compound  space group  expt.  method  result
PtSe<sub>2</sub>F  P-1, No. 2  -  r²SCAN+rVV10 shifted to the HSE06 gap  refractive index (589 nm, 32° from c) 3.64; refractive index at 589 nm in a direction 30° from the b axis 4.80; index of refraction at 26° to the a-axis for a wavelength of 589 nm 4.81
KLaO<sub>2</sub>  R-3m, No. 166  -  r²SCAN shifted to the HSE06 gap  real part of the refractive index at 589 nm with the electric field perpendicular to c 1.90; refractive index n in the crystallographic c direction at λ = 589 nm 1.80
In<sub>4</sub>AtBr<sub>3</sub>  Cmmm, No. 65  -  r²SCAN+rVV10 shifted to the HSE06 gap  refractive index at 589 nm for light polarized along a 2.99; refractive index for 589 nm light polarised parallel to the b-axis 3.00; refractive index n in the crystallographic c direction at λ = 589 nm 3.03
LiAcOS  P4/nmm, No. 129  -  r²SCAN shifted to the HSE06 gap  real part of the refractive index at 589 nm with the electric field perpendicular to c 2.19; refractive index n in the crystallographic c direction at λ = 589 nm 2.16
Rb4TlI5  Immm  -  r²SCAN+rVV10 shifted to the HSE06 gap  refractive index at 589 nm for light polarized along a 1.88; refractive index for 589 nm light polarised parallel to the b-axis 1.90; refractive index n in the crystallographic c direction at λ = 589 nm 1.87
Ag<sub>2</sub>HgIBr<sub>3</sub>  Cm, No. 8  -  r²SCAN+rVV10 shifted to the HSE06 gap  refractive index for 589 nm light polarised parallel to the b-axis 2.36; refractive index (589 nm, 44° from c) 2.40; index of refraction at 22° to the a-axis for a wavelength of 589 nm 2.78
AuScOSe  P2221  -  r²SCAN shifted to the HSE06 gap  refractive index at 589 nm for light polarized along a 2.96; refractive index for 589 nm light polarised parallel to the b-axis 2.84; refractive index n in the crystallographic c direction at λ = 589 nm 2.98
ordered GaSe<sub>0.75</sub>S<sub>0.25</sub>  P6<sub>3</sub>mc, No. 186  GaSe0.75S0.25 (alloy, P-6m2): refractive index = 2.78 (in the basal plane, 300 K, near-normal reflectance)  r²SCAN+rVV10 shifted to the HSE06 gap  real part of the refractive index at 589 nm with the electric field perpendicular to c 2.82; refractive index n in the crystallographic c direction at λ = 589 nm 2.89
BaUTiO<sub>6</sub>  P2<sub>1</sub>/c, No. 14  -  r²SCAN shifted to the HSE06 gap  refractive index for 589 nm light polarised parallel to the b-axis 2.00; refractive index at 589 nm nearly normal to the ab plane 2.03; index of refraction at 9° to the a-axis for a wavelength of 589 nm 2.09
K5SnBi3  P21/c  -  r²SCAN+rVV10 shifted to the HSE06 gap  refractive index (589 nm, 18° from c) 2.95; index of refraction at 49° to the a-axis for a wavelength of 589 nm 3.20; refractive index for 589 nm light polarised parallel to the b-axis 3.43
CuHgPO<sub>4</sub>  C2/m, No. 12  -  r²SCAN shifted to the HSE06 gap  index of refraction at 53° to the a-axis for a wavelength of 589 nm 1.82; refractive index at 589 nm in a direction 3° from the b axis 2.01; refractive index (589 nm, 28° from c) 2.08
K<sub>2</sub>CrPu<sub>3</sub>O<sub>12</sub>  C2/m, No. 12  -  r²SCAN shifted to the HSE06 gap  refractive index (589 nm, 56° from c) 2.70; index of refraction at 25° to the a-axis for a wavelength of 589 nm 2.96; refractive index for 589 nm light polarised parallel to the b-axis 3.18
α-MoCl<sub>3</sub>  C2/m, No. 12  -  r²SCAN+U+rVV10 shifted to the HSE06 gap  RI (λ = 589 nm, ⊥ ab plane) 2.06; refractive index at 589 nm for light polarized along a 2.15; refractive index for 589 nm light polarised parallel to the b-axis 2.15
RbAgLaCl5  C2/c  -  r²SCAN+rVV10 shifted to the HSE06 gap  refractive index (589 nm, 31° from c) 1.71; index of refraction at 49° to the a-axis for a wavelength of 589 nm 1.75; refractive index for 589 nm light polarised parallel to the b-axis 1.76
AgScSnTe<sub>3</sub>  P2<sub>1</sub>/m, No. 11  -  r²SCAN+rVV10 shifted to the HSE06 gap  refractive index for 589 nm light polarised parallel to the b-axis 5.11; index of refraction at 26° to the a-axis for a wavelength of 589 nm 5.23; refractive index (589 nm, 11° from c) 6.06
LaTiNbO<sub>6</sub>  P-31c, No. 163  -  r²SCAN shifted to the HSE06 gap  real part of the refractive index at 589 nm with the electric field perpendicular to c 2.20; refractive index n in the crystallographic c direction at λ = 589 nm 2.10
Cs2KMnCl6  I4/mmm  -  r²SCAN+U+rVV10 shifted to the HSE06 gap  real part of the refractive index at 589 nm with the electric field perpendicular to c 1.81; refractive index n in the crystallographic c direction at λ = 589 nm 1.60
Sr<sub>4</sub>Bi<sub>2</sub>S  I4/mmm, No. 139  -  r²SCAN shifted to the HSE06 gap with spin–orbit coupling  real part of the refractive index at 589 nm with the electric field perpendicular to c 3.33; refractive index n in the crystallographic c direction at λ = 589 nm 3.32
C<sub>14</sub>H<sub>6</sub>S<sub>4</sub>  C2/c, No. 15  -  r²SCAN+rVV10 shifted to the HSE06 gap  refractive index for 589 nm light polarised parallel to the b-axis 2.16; refractive index (589 nm, 11° from c) 2.30; index of refraction at 17° to the a-axis for a wavelength of 589 nm 2.46
CaYbBr4  C2/m  -  r²SCAN shifted to the HSE06 gap with spin–orbit coupling  refractive index at 589 nm normal to the bc plane 1.76; refractive index for 589 nm light polarised parallel to the b-axis 1.91; refractive index n in the crystallographic c direction at λ = 589 nm 1.92
Ba<sub>5</sub>O<sub>4</sub>(OH)<sub>2</sub>  P-3m1, No. 164  -  r²SCAN+rVV10 shifted to the HSE06 gap  real part of the refractive index at 589 nm with the electric field perpendicular to c 1.87; refractive index n in the crystallographic c direction at λ = 589 nm 1.86
Li2VP2O7  P-1  -  r²SCAN+U shifted to the HSE06 gap  refractive index at 589 nm in a direction 30° from the b axis 1.64; index of refraction at 16° to the a-axis for a wavelength of 589 nm 1.65; refractive index (589 nm, 55° from c) 1.65
MnMoF<sub>5</sub>  C2/c, No. 15  -  r²SCAN+U shifted to the HSE06 gap  refractive index (589 nm, 3° from c) 1.56; refractive index for 589 nm light polarised parallel to the b-axis 1.60; refractive index nearly perpendicular to (100) at a wavelength of 589 nm 1.61
AcHCl<sub>2</sub>  P2<sub>1</sub>/m, No. 11  -  r²SCAN shifted to the HSE06 gap  refractive index (589 nm, 53° from c) 1.89; index of refraction at 34° to the a-axis for a wavelength of 589 nm 1.91; refractive index for 589 nm light polarised parallel to the b-axis 1.93